Task: estimate the r2SCAN+U result for Ruddlesden–Popper La₄Co₃O₁₀ in I4/mmm.
Answer: energy of formation -2.73 eV per atom

Q: What does r2SCAN+rVV10 give for CsMnAs in P4/nmm?
A: The spin polarisation of a current along its best direction is 0.0 %, the largest altermagnetic splitting is 0.00 eV and the mean altermagnetic splitting is 0.000 eV.

Task: estimate the DFT (PBE) result for palladous chloride in Pnnm.
Answer: volume 32.3 Å³ per atom

Task: estimate the r2SCAN+rVV10 result for CaMg₂Sb₂ in P-3m1.
Answer: volume 28.1 Å³ per atom
Experiment gives it a volume of 28.51 Å³/atom (diffraction).